CuAl7 intermetallic (Pmmm) by DFT-PBEsol -> cell parameter a 2.816 Å, unit-cell edge length b 3.891 Å, unit-cell parameter c 11.30 Å, density 3.386 g cm⁻³, average nearest-neighbour interatomic distance 2.737 Å
sodium lithium fluoride (Na4LiF5) (R-3m), uniaxially strained by +1% along [0001] by DFT-PBEsol -> cell parameter a 3.188 Å, unit-cell parameter c 39.80 Å, density 2.757 g cm⁻³, average nearest-neighbour interatomic distance 2.256 Å, shortest bond length from Na to its first coordination sphere 2.300 Å, largest Na–ligand distance in the first coordination shell 2.301 Å
zirconium titanium oxide (Zr3TiO8) (Amm2), uniaxially strained by -0.5% along [100] by DFT-PBE -> cell parameter a 3.564 Å, unit-cell edge length b 7.146 Å, unit-cell parameter c 10.59 Å, density 5.534 g cm⁻³, average nearest-neighbour interatomic distance 2.010 Å, shortest bond length from O to its first coordination sphere 1.939 Å
CaFeIn4 intermetallic (Cmcm) by DFT-PBE -> cell parameter a 4.436 Å, unit-cell edge length b 17.16 Å, unit-cell parameter c 7.528 Å
anti-Ruddlesden-Popper Ca4Sb2O by DFT-PBEsol -> cell parameter a 4.648 Å, unit-cell parameter c 16.14 Å, density 3.998 g cm⁻³, average nearest-neighbour interatomic distance 2.658 Å; vs measured: a = 4.677, c = 16.342 Å (diffraction)
Sc2In intermetallic (P63/mmc), under biaxial strain of -0.5% in the (11-20) plane by DFT-PBEsol -> cell parameter a 4.977 Å, unit-cell parameter c 6.170 Å, density 5.114 g cm⁻³, average nearest-neighbour interatomic distance 2.945 Å, shortest bond length from Sc to its first coordination sphere 2.875 Å, largest Sc–ligand distance in the first coordination shell 3.276 Å; vs measured: unstrained Sc2In (P63/mmc): a = 5.05, c = 6.3 Å (powder)
Co2NiAl4 intermetallic (Cm) by DFT (r2SCAN) -> cell parameter a 8.966 Å, unit-cell edge length b 3.022 Å, unit-cell parameter c 6.333 Å, density 5.528 g cm⁻³, average nearest-neighbour interatomic distance 2.420 Å, lattice angle β of the conventional cell 95.15 °
manganese bromide (MnBr2) (C2/m), under biaxial strain of +0.8% in the (001) plane by r2SCAN+rVV10 -> cell parameter a 6.693 Å, unit-cell edge length b 3.863 Å, unit-cell parameter c 6.615 Å, density 4.432 g cm⁻³, average nearest-neighbour interatomic distance 2.686 Å, shortest bond length from Br to its first coordination sphere 2.686 Å; vs measured: unstrained MnBr2 (P-3m1): density 4.38 g/cm³ (given as specific gravity)
Be5Sc intermetallic (P6/mmm), under biaxial strain of -1% in the (0001) plane by DFT (r2SCAN) -> cell parameter a 4.492 Å, unit-cell parameter c 3.525 Å, density 2.427 g cm⁻³, average nearest-neighbour interatomic distance 2.256 Å, shortest bond length from Be to its first coordination sphere 2.188 Å, largest Be–ligand distance in the first coordination shell 2.246 Å; vs measured: unstrained Be5Sc (CaCu5 type, P6/mmm): a = 4.55, c = 3.5 Å; unstrained Be5Sc (P6/mmm): density 2.381 g/cm³ (X-ray density)
Mn3PtN (R-3m), at 16 GPa by DFT-PBEsol -> cell parameter a 5.208 Å, unit-cell parameter c 6.435 Å, density 12.32 g cm⁻³, average nearest-neighbour interatomic distance 1.998 Å, shortest bond length from N to its first coordination sphere 1.847 Å, largest N–ligand distance in the first coordination shell 1.847 Å
AuGaNI (R3m) by r2SCAN+D3(BJ) -> cell parameter a 3.159 Å, unit-cell parameter c 29.35 Å, density 8.005 g cm⁻³, average nearest-neighbour interatomic distance 2.493 Å
Mg3Zn2O5 (I4/mmm) by DFT-PBEsol -> cell parameter a 2.997 Å, unit-cell parameter c 21.17 Å, density 4.956 g cm⁻³, average nearest-neighbour interatomic distance 2.105 Å